Computed values

Calculations on AgAlB4C4 (space group #10) (uniaxially strained by +1% along [001], zero transverse strain) with DFT (PBE) (remark: doubtful: the k-points may have missed a band edge, or a crossing of bands) yield a calculated band gap of 0.20 eV.
With DFT (PBEsol), we obtain for RuTaAg2 (space group Imm2) (at 3 GPa) a volume of 15.5 Å³ per atom.
With DFT (PBEsol), we obtain for MgZn5Se3Te3 (space group #156) an elastic Debye temperature of 226.1 K.
Calculations on GeSi2 (space group P3m1) (+2% uniaxial strain along [0001]) with Tersoff (force field) yield an energy relative to the unstrained cell of 4.217 meV/atom and a uniaxial stress, positive in tension of 3.230 GPa.
Calculations on Th5Bi3 (space group #193) with DFT (r2SCAN) yield a volume of 32.2 Å³ per atom.
Calculations on TiTaRu2 (space group #123) with DFT (PBE) yield a bulk modulus of 231 GPa.
With DFT (r2SCAN), we obtain for TiNbCo4 (space group #216) ((001) biaxial strain, ε = +1.5%) (remark: doubtful) a volume of 12.8 Å³ per atom.
Calculations on AuCoF3 (space group #167) with DFT (r2SCAN) yield a net moment of 0.60 μB per atom.
Calculations on ordered Al0.5Ga0.5N (space group #156) with DFT (PBE) yield a bulk modulus of 183 GPa.
Calculations on Zr2CN (space group #166) (biaxially strained by +1.5% in the (0001) plane, cell otherwise fixed) with PET-OMAD-S (machine-learned potential) yield an energy relative to the unstrained cell of 9.151 meV/atom and a mean in-plane stress, positive in tension of 7.692 GPa.
With MACE-MPA-0 (machine-learned potential), we obtain for In2ClI (space group P4/mmm) a lowest optical phonon at the zone centre (negative if imaginary) of -60.56 cm⁻¹.
With MACE-MPA-0 (machine-learned potential), we obtain for SrIn2SbP (space group P63mc) a bulk modulus of 39 GPa.
Calculations on AuSb4 (space group #68) with MACE-MPA-0 (machine-learned potential) yield a volume of 27.3 Å³ per atom.
Calculations on GaInPSb (space group Pmm2) (+1% biaxial strain in the (001) plane) with PET-OMAD-S (machine-learned potential) yield an energy relative to the unstrained cell of 1.249 meV/atom and a mean in-plane stress, positive in tension of 0.707 GPa.
Experimentally, Sb2Se2Te (R-3m) has a = 4.105 Å (tetradymite type). With PBE+D3(BJ), we obtain for Sb2Se2Te (space group R-3m) a lattice constant a of 4.109 Å, a lattice constant c of 28.58 Å, a density of 6.307 g/cm³, a mean distance to the nearest neighbour of 2.880 Å, a shortest distance from Te to its first shell of neighbours of 3.132 Å and a longest distance from Te to its first shell of neighbours of 3.132 Å.
With WC, we obtain for a two-dimensional crystal of GeBiSbTe4 a calculated band gap of 0.82 eV.
Calculations on hafnium mononitride (space group #225) (constrained to the TiN lattice) with DFT (r2SCAN) yield a density of states within about 0.2 eV of the Fermi level of 0.234 states/eV per atom and a mean Fermi velocity of 13.29 10⁵ m/s.
As measured, VO2 (P21/c) at ambient pressure has a volume of 9.79 Å³/atom (diffraction). Calculations on vanadium dioxide (space group #225) (under 6 GPa) with MACE-MPA-0 (machine-learned potential) yield a volume of 9.0 Å³ per atom.
Calculations on ordered Mg0.125Zn0.875O (space group #6) ([001] axis strained uniaxially by -1.5%) with DFT (PBE) yield a volume of 12.3 Å³ per atom.
With MS2, we obtain for ScPb2NbO6 (space group Amm2) a hole mass (harmonic mean over directions) of 0.577 m_e.
In the lab, Nb (Im-3m) at ambient pressure shows a volume of 18.07 Å³/atom (diffraction). With GFN1-xTB (tight binding), we obtain for bcc niobium metal (under 12 GPa) a volume of 17.5 Å³ per atom.
With vdW-DF-cx, we obtain for Cu2SnHfO4 (space group #8) a volume of 13.5 Å³ per atom.
Calculations on Pb2CdFeO4 (space group #47) with DFT (r2SCAN) yield a net moment of 0.45 μB per atom.
As measured, GaS (P63/mmc) has a smallest direct gap of 3.05 eV. With GW (G0W0 from PBEsol), we obtain for β-gallium(II) sulfide a calculated smallest direct gap of 2.638 eV.